DFT results

Within HSE06 hybrid DFT, orthorhombic perovskite CsSrCl₃ is found to have a calculated bandgap energy of 6.77 eV.
Sr₂MnO₂Cl₂ [I4/mmm, No. 139] was studied in r2SCAN+U, where its calculated bandgap energy equals 2.28 eV.
Within HSE06 hybrid DFT, BaCeW₂N₆ [Amm2, No. 38] is found to have a calculated bandgap energy of 0.71 eV.
Ba₂BiNpO₆ [C2/m, No. 12] was studied in HSE06 hybrid DFT, where its calculated bandgap energy equals 2.91 eV.
Ba2InSbO6 [Fm-3m] was studied in GW (G0W0@HSE06), where its calculated bandgap energy equals 3.69 eV.
Fe₂Co₄NiCu [I4/mmm, No. 139] was studied in r2SCAN meta-GGA, where its calculated bandgap energy equals 0.00 eV.
CsZn₄P₃ [R3̄m, No. 166] was studied in DD-RSH-CAM with spin-orbit coupling, where its calculated bandgap energy equals 1.18 eV.
LiMnPO₄ [Pnma, No. 62] was studied in HSE06 hybrid DFT, where its calculated bandgap energy equals 5.36 eV.
Within r2SCAN+U+rVV10, Mn₃F₈ [C2/m, No. 12] is found to have a calculated bandgap energy of 1.02 eV.
ScHfTi [Pmmn] was studied in r2SCAN meta-GGA, where its calculated bandgap energy equals 0.00 eV.
KTl₂CuO₂ [Pnnm, No. 58] was studied in HSE06 hybrid DFT, where its calculated bandgap energy equals 0.96 eV.
Na₂MgSi [P6₃/mmc, No. 194] was studied in HSE06 hybrid DFT, where its calculated bandgap energy equals 0.38 eV.
Cs₂GeF₆ [Fm3̄m, No. 225] was studied in HSE06 hybrid DFT, where its calculated bandgap energy equals 8.75 eV.
Within HSE06 hybrid DFT, KCoCl3 [P4/mmm] is found to have a calculated bandgap energy of 3.91 eV.
Within HSE06 hybrid DFT, TlInSe₂ [Cm, No. 8] is found to have a calculated bandgap energy of 1.99 eV. As measured, TlInSe2 (I4/mcm) has a band gap of 1.22 eV (single crystal, 300 K, indirect).
Within HSE06 hybrid DFT, Ra₂P₂S₆ [P2₁/c, No. 14] is found to have a calculated bandgap energy of 4.17 eV.
Within HSE06 hybrid DFT, FePO₄ [P1, No. 1] is found to have a calculated bandgap energy of 4.35 eV.
YCuSe2 [P3m1] was studied in r2SCAN+rVV10, where its calculated bandgap energy equals 1.31 eV.
K₇NaSi₈ [Pa3̄, No. 205] was studied in HSE06 hybrid DFT, where its calculated bandgap energy equals 2.33 eV.
Within HSE06 hybrid DFT, BiAlO3 [Cm] is found to have a calculated bandgap energy of 3.11 eV.
Within G0W0 with spin-orbit coupling, BaZnBr4 [I41/a] is found to have a calculated bandgap energy of 6.06 eV.
GaTeI [Pnma] was studied in HSE06 hybrid DFT, where its calculated bandgap energy equals 2.32 eV.
YbTa₄Ge₄ [P1̄, No. 2] was studied in r2SCAN meta-GGA, where its calculated bandgap energy equals 0.00 eV.
Within r2SCAN+rVV10, BiCdO2I [P4mm] is found to have a calculated bandgap energy of 2.09 eV. As measured, BiCdO2I (alloy, I4/mmm) has a band gap of 2.52 eV (nanostructure, optical absorption edge).